Co3O2(BO3) ludwigite: calculated and measured properties

Volume: calculated: r2SCANh 9.06 Å³/atom; r2SCAN+U 9.21 Å³/atom; r2SCAN+rVV10 8.98 Å³/atom; HSE 9.1 Å³/atom | measured: 9.47 Å³/atom (diffraction)